Computed values

- Lu3O4F (C2): r2SCAN D_calc 8.75 g/cc, cohesive energy 6.99 eV atom⁻¹
- ScTa2N3 (R-3m): r2SCAN E_f -1.7 eV atom⁻¹
- CdP2 (I4122), temperature: 300: r2SCAN phonon thermal conductivity κ_ph in the direction where it is highest, from the Boltzmann equation with r2SCAN at 300 K 6.95 W m⁻¹ K⁻¹, average lattice thermal conductivity κ_L at 300 K without isotope scattering (Boltzmann transport equation, r2SCAN) 5.31 W m⁻¹ K⁻¹, four-phonon (4ph) share of scattering among the phonons responsible for heat transport at 300 K from the Peierls–Boltzmann equation in r2SCAN 7.7 %, phonon mean-free-path at a normalised accumulated thermal conductivity of 0.5 at 300 K (Peierls–Boltzmann equation, r²SCAN) 96.9 nm, lattice contribution to the thermal conductivity along a at 300 K (Boltzmann transport, r2SCAN functional) 4.35 W m⁻¹ K⁻¹, lattice thermal cond. κ_latt ∥ b (T = 300 K, r2SCAN, Boltzmann eq.) 4.35 W m⁻¹ K⁻¹ [experiment: CdP2 (P43212): thermal conductivity 15 W/(m K) (single crystal, 300 K)]
- ThHfGe₂C₁₂ (P3m1): PBEsol shear modulus G 5 GPa, Young's modulus E 15 GPa
- PtAu₄ (I4/mmm): G0W0@r²SCAN G0W0 electron lifetime at 2 eV 11.4 fs, G₀W₀ IMFP for 2 eV electrons 16.0 nm, G₀W₀ IMFP for 5 eV electrons 3.7 nm, τ_h at 2 eV (G₀W₀) 6.2 fs, inelastic mean free path (IMFP) of 2 eV holes from G₀W₀ 2.2 nm
- CaY₂Sn (P4/mmm): PBEsol D_calc 5.03 g/cc, E_compound − E_competing phases 137 meV per atom, electronic DOS g(E_F) 1.01 per eV per atom
- Si₂₀BC₁₈N (Pmm2): r2SCAN mean atomic volume 10 Å^3/atom
- SrCa5O6 (C2/m), (10-1) surface: r2SCAN surface energy γ 0.7 J m⁻²
- Li2Ti3Pt2AuAl3 (Imm2): B3LYP E_f -0.9 eV atom⁻¹
- Ca₈GeSb (103) surface (P4mm): r²SCAN+rVV10 surface energy γ 0.6 J m⁻²
- AgHg2AlTe4 (I-42m), temperature: 600, bands: hse06, carriers: holes, doping: 19: derived from AMSET without the carriers' screening of phonons (r²SCAN's bands fitted to HSE06's, with spin-orbit coupling), and from the phonons' Boltzmann equation (r²SCAN+rVV10) peak p-type ZT at 600 K with the lattice thermal conductivity scaled from 300 K 1.19
- orthorhombic ε-gallium oxide: PBEsol mean atomic volume 10 Å^3/atom [experiment: Ga2O3 (C2/m): volume 10.44 Å³/atom (273 K, diffraction)]
- Ti₂Mo₂C₃ (R3̄m): anisotropic Eliashberg theory in r²SCAN r2SCAN superconducting critical temperature from the anisotropic Eliashberg equations 7.1 K
- BaGe₂As₂ (P4₂mc), temperature: 300, bands: hse06, carriers: holes, doping: 19: strained cells' levels (r²SCAN, without spin-orbit coupling) deformation potential constant for holes 0.4 eV
- KZnGa₂P₃ (Ama2): HSE06 theoretical direct band gap 1.08 eV
- BiPd4Te7 (R3): isotropic Eliashberg theory in r²SCAN superconducting critical temperature T_c (isotropic Migdal–Eliashberg, r2SCAN) 3.9 K
- Pd₂AgHg (P4/mmm): r2SCAN D_calc 12.91 g/cc, E_compound − E_competing phases 7 meV per atom, cohesive energy 3.06 eV atom⁻¹, electronic DOS g(E_F) 0.23 per eV per atom
- Pb₇Bi₄Se₁₃ (C2/m): Boltzmann equation in r²SCAN+rVV10 ratio of coherence conductivity κ_c to total lattice thermal conductivity κ_L at 300 K (BTE with the r2SCAN functional) 42.00 %, κ_L anisotropy (max/min) at 300 K from the r²SCAN phonon BTE 2.59, lattice thermal conductivity along the least conductive direction at 300 K (BTE, r2SCAN) 0.36 W m⁻¹ K⁻¹, average frequency-normalised phonon linewidth at 300 K (Boltzmann transport, r2SCAN) 6.31 %, average lattice thermal conductivity at 300 K from the Boltzmann transport equation with r2SCAN 0.64 W m⁻¹ K⁻¹
- ordered Ba₀.₅Sr₁.₅EuMgSi₂O₈ (P2/c): HSE06 theoretical energy band gap 3.2 eV
- Te₅Se (C2/c): r2SCAN E_f 0.0 eV atom⁻¹
- Ba2Nb2O5 (P4/mmm): r2SCAN reflectance difference between polarizations at 633 nm 42 points, avg. imaginary dielectric constant from band-to-band transitions (800–2500 nm) 14.4, mean absorption cross section per unit volume of a small sphere in water at wavelengths from 700 to 1350 nm 12.8 μm² per μm³, mean absorption cross section per unit volume of a small sphere in water at wavelengths from 400 to 700 nm 39.3 μm² per μm³
- ScHfIrPtSb₂ (Pmm2): r²SCAN+rVV10 E_f -1.2 eV atom⁻¹
- Sn₂₀Te₉S₃₀Cl₂₀ (P1), spin-restricted: r²SCAN+rVV10 mean atomic volume 28 Å^3/atom
- hR24-tungsten triboride (101̄4) surface (R3̄m): r2SCAN surface energy γ 3.4 J m⁻²